Computed values

According to r2SCAN+rVV10, tetragonal V3B2(100) on a rhombohedral InGaZnO4(11-20) substrate (remark: this method failed a lab check: work of separation) has an ideal work of separation (W_sep) of 3.41 J m⁻².
According to r2SCAN+rVV10, cubic Si(110) on a rhombohedral RbHoO2(10-14) substrate, lattice match 3 has an ideal work of separation (W_sep) of 1.32 J m⁻², a smallest cross-interface atomic separation of 1.70 angstrom and an interface dipole barrier of 3.07 eV.
According to r2SCAN+rVV10 with HSE06 band edges, Sc(0001) on CaF2(111) (fluorite structure) has an n-type barrier height of 1.95 eV.
According to r2SCAN+rVV10, orthorhombic W2C(010) on a layered LiNbO2(0001) substrate has a smallest cross-interface atomic separation of 2.08 angstrom and an interface dipole barrier of 2.75 eV.
At the r2SCAN+rVV10 level, the interface between Re(0001) and Ga-terminated Ti2GaC(0001) (211 MAX structure) shows a separation work of 4.03 J m⁻², a work of adhesion (lesser of the work of separation and twice the metal surface energy) of 4.03 J m⁻², a contact angle of 75.0 deg and an interlayer distance at the interface of 2.18 angstrom.
According to r2SCAN+rVV10 with HSE06 band edges, cubic GaP(100)/orthorhombic Y3TaO7(010), lattice match 2 has a valence band offset (GaP relative to Y3TaO7) of 2.31 eV and a conduction band offset (GaP relative to Y3TaO7) of -0.545 eV.
According to r2SCAN+rVV10, orthorhombic NiSi(111) on a tetragonal GeO2(100) substrate has a smallest cross-interface atomic separation of 1.69 angstrom and an interface dipole barrier of -0.981 eV.
At the r2SCAN+rVV10 with HSE06 band edges level, Cr(110) on ZrO2(210) (polar orthorhombic hafnia structure) shows an n-type barrier height of 1.64 eV.
At the r2SCAN+rVV10 level, hexagonal GaS(0001) on a hexagonal Sc2O2S(0001) substrate, lattice match 2 shows an ideal work of separation (W_sep) of 0.265 J m⁻², a smallest cross-interface atomic separation of 3.11 angstrom and an interface dipole barrier of -0.0316 eV.
At the r2SCAN+rVV10 level, orthorhombic Mg2SiO4(101) on an orthorhombic Zn2SnO4(011) [spinel (111)] substrate, lattice match 2 shows an ideal work of separation (W_sep) of 2.17 J m⁻², a smallest cross-interface atomic separation of 1.88 angstrom and an interface dipole barrier of -2.13 eV.
At the r2SCAN+rVV10 level, cubic MgS(100) on an α-CdP2(100) substrate, lattice match 2 shows an ideal work of separation (W_sep) of 0.458 J m⁻², a smallest cross-interface atomic separation of 2.68 angstrom and an interface dipole barrier of -0.562 eV.
According to r2SCAN+rVV10 with HSE06 band edges, the interface between Re(0001) and Sc2Si2O7(111) (thortveitite structure) has an n-type barrier height of 2.25 eV.
According to r2SCAN+rVV10, cubic SrTiO3(100) on a sulvanite-type Cu3VSe4(100) substrate has a smallest cross-interface atomic separation of 1.82 angstrom.
According to r2SCAN+rVV10, cubic ZnS(110) on a hexagonal CuScO2(11-20) substrate has an ideal work of separation (W_sep) of 0.940 J m⁻², a smallest cross-interface atomic separation of 2.04 angstrom and an interface dipole barrier of 1.56 eV.
At the dielectric-dependent PBE0 level, the 4H-SiC/a-ScYO3 interface (remark: a learned potential made the glass) shows a calculated energy gap of the insulator of 5.88 eV.
At the r2SCAN level, chrysoberyl (Al2BeO4) (partner: Ni(111)) shows a r²SCAN adhesion energy per unit area on nickel (111) of 0.89 J m⁻², a r2SCAN wetting ratio with Ni(111) of 0.21 and an interfacial energy with Ni(111) (r2SCAN) of 3.40 J m⁻².
At the r2SCAN+rVV10 level, rhombohedral Sb(0001) on a cubic CdF2(111) substrate (remark: this method failed a lab check: work of separation) shows an ideal work of separation (W_sep) of 0.369 J m⁻².
According to r2SCAN+rVV10, hexagonal GaS(0001) on a trigonal InSiTe3(0001) substrate has an ideal work of separation (W_sep) of 0.213 J m⁻², a smallest cross-interface atomic separation of 3.70 angstrom and an interface dipole barrier of -0.00940 eV.
According to r2SCAN+rVV10 with HSE06 band edges, orthorhombic Cu2SnTe3(010)/rock-salt MgO(100) (remark: this method failed a lab check: a barrier's change between two metals on one substrate) has an n-type barrier height of 4.68 eV and a p-type barrier height of 2.01 eV.
At the HSE06 with r2SCAN's spin-orbit shift level, the 2D heterostructure WSSe/Mo0.75W0.25S2 shows a calculated band gap of Mo0.75W0.25S2 of 2.06 eV and a calculated band gap of WSSe of 1.90 eV.
According to r2SCAN+rVV10, hexagonal Ti2InN(0001) on a tetragonal ZnGa2S4(100) substrate (remark: this method failed a lab check: work of separation) has an ideal work of separation (W_sep) of 2.71 J m⁻².
According to r2SCAN+rVV10 with HSE06 band edges, ZrS2 on PdSe2 (remark: this method failed a lab check: barrier for holes) has a valence band offset (PdSe2 relative to ZrS2) of 0.913 eV.
At the r2SCAN+rVV10 with HSE06 band edges level, cubic NaCl(100)/orthorhombic RuSb2(010) shows a valence band offset (NaCl relative to RuSb2) of -2.43 eV and a conduction band offset (NaCl relative to RuSb2) of 3.74 eV.
According to r2SCAN+rVV10, cubic BaZrO3(110) on a cubic InAs(110) substrate has an ideal work of separation (W_sep) of 1.16 J m⁻², a smallest cross-interface atomic separation of 2.18 angstrom and an interface dipole barrier of -1.34 eV.
According to r2SCAN+rVV10, Fm-3m HfN(100) on I4/mmm HfH2(112) has an ideal work of separation (W_sep) of 2.67 J m⁻², a smallest cross-interface atomic separation of 2.12 angstrom and a work function of HfN minus that of HfH2 of -1.18 eV.
According to r2SCAN+rVV10 with HSE06 band edges, trigonal SiO2(01-11)/cubic CdS(110) has a valence band offset (SiO2 relative to CdS) of -2.22 eV and a conduction band offset (SiO2 relative to CdS) of 3.53 eV.
According to r2SCAN+rVV10, cubic NaCl(100) on a tetragonal MgSiAs2(001) substrate has an ideal work of separation (W_sep) of 0.210 J m⁻², a smallest cross-interface atomic separation of 2.42 angstrom and an interface dipole barrier of -0.753 eV.
At the r2SCAN level, AlCuHf7 (space group No. 65) shows a volume per atom of 20.2 A^3/atom.
At the r2SCAN level, Al6Ni6Ta5Hf (space group No. 8) shows a volume per atom of 14.0 A^3/atom.
At the r2SCAN+rVV10 with HSE06 band edges level, cubic RbF(100)/tetragonal SrO2(001) shows a valence band offset (RbF relative to SrO2) of -2.19 eV and a conduction band offset (RbF relative to SrO2) of 0.846 eV.
At the HSE06+SOC level, the GaN/AlN interface, coherently strained to (10−10)-oriented Al0.625Ga0.375N shows a conduction band offset (AlN relative to GaN) of 1.21 eV, a calculated band gap of GaN of 3.40 eV and a calculated band gap of AlN of 5.53 eV. Experimentally, the interface of GaN with AlN has a conduction band offset of 2.05 eV (in size, (0001) face).
According to r2SCAN, WC (space group No. 160) has a shear modulus of 262 GPa and a modulus of elasticity in tension of 645 GPa. Experiment gives WC (P-6m2) a shear modulus of 304 GPa (polycrystal, ultrasonic velocities to 14 GPa). Experiment gives WC (hexagonal, P-6m2) a Young's modulus of 720 GPa.